Simulation summary

We ran PET-OMAD-S (machine-learned potential) on B2 ruthenium monoaluminide (-3% biaxial strain in the (001) plane) and found that its E_strain is 22.31 meV atom⁻¹ and its average in-plane normal stress (+ tensile, − compressive) is -9.500 GPa.
We ran LDA on cubic boron monophosphide and found that its volume per atom is 11 Å³/atom. As measured, BP (F-43m) has a volume of 11.68 Å³/atom (diffraction).
We ran PET-OMAD-S (machine-learned potential) on tetragonal strontium tungsten oxide and found that its elastic stiffness constant C44 is 29.95 GPa, its highest phonon frequency at q = 0 for the cell used in the calculation is 904.9 cm-1, its Poisson's ratio (Voigt–Reuss–Hill average) is 0.309, its aggregate compressional wave velocity V_P is 4.131 km s⁻¹, its isotropic aggregate V_S is 2.171 km s⁻¹ and its Debye temperature from elastic constants is 296.9 K.
We ran PBEsol on iridium(III) fluoride (IrF₃) (R3̄c, No. 167) and found that its bulk modulus B is 64 GPa.
We ran r2SCAN on ordered In₀.₅Ga₀.₅As₀.₅P₁.₅ (P3m1, No. 156) and found that its calculated density is 4.287 g/cm^3, its average nearest-neighbor distance is 2.412 angstrom, its unit cell dimension a is 4.212 angstrom, its lattice constant c is 8.886 angstrom and its average distance from the As site to its 4 nearest neighbors is 2.411 angstrom.
When D022 niobium trialuminide (I4/mmm, No. 139) (-2% uniaxial strain along [110]) is calculated with PBEsol, the unit cell dimension a is 3.789 angstrom, the lattice constant c is 8.596 angstrom, the calculated density is 4.680 g/cm^3, the average nearest-neighbor distance is 2.650 angstrom, the minimum first-shell coordination distance d_min of Al is 2.650 angstrom and the distance from Al to its farthest first-shell neighbor is 2.865 angstrom. In experiments on unstrained NbAl3 (DO22, I4/mmm), the density is 4.5 g/cm³ (approximate). In experiments on unstrained NbAl3 (I4/mmm), a = 3.845, c = 8.601 Å (diffraction).
We ran LAK on rock salt magnesium monoxide (-2.4% biaxial strain in the (111) plane) and found that its volume per atom is 9 Å³/atom. When unstrained MgO (Fm-3m) is measured, the volume is 9.35 Å³/atom (300 K, diffraction).
When CsCl-type LiAg (Pm-3m) is calculated with PBE+D3(BJ), the electronic density of states near the Fermi level (within about 0.2 eV) is 0.295 states/eV per atom, the average band velocity magnitude at E_F is 9.022 10⁵ m/s, the directionally averaged bare plasma frequency is 7.832 eV and the product of resistivity and electron mean free path, averaged over directions is 9.048 10⁻¹⁶ Ω m².